First-principles data

1. ZnNi12O6(OH)10F4 (Cm): r2SCAN+U volume 8.6 Å³ per atom
2. orthorhombic CuNdLi$_2$OTeS (Pmmn, No. 59): r2SCAN+rVV10 volume 17.7 Å³ per atom
3. rhombohedral Os$_3$ReTa$_3$Lu (R$\bar{3}$m, No. 166): r2SCAN volume 16.4 Å³ per atom
4. orthorhombic WLaBaNaO$_6$ (Pnnn, No. 48): r2SCAN volume 15.1 Å³ per atom
5. Na3WO5 (P21/c): r2SCAN+U volume 15.2 Å³ per atom
6. B2 ScRu (Pm-3m): r2SCAN volume 16.3 Å³ per atom [expt.: volume 16.43 Å³/atom (diffraction)]
7. rhombohedral ScGaB$_2$O$_6$ (R$\bar{3}$, No. 148): r2SCAN volume 9.3 Å³ per atom
8. hexagonal Ga$_2$Ta$_3$N$_2$ (P$\bar{6}$m2, No. 187): r2SCAN volume 13.5 Å³ per atom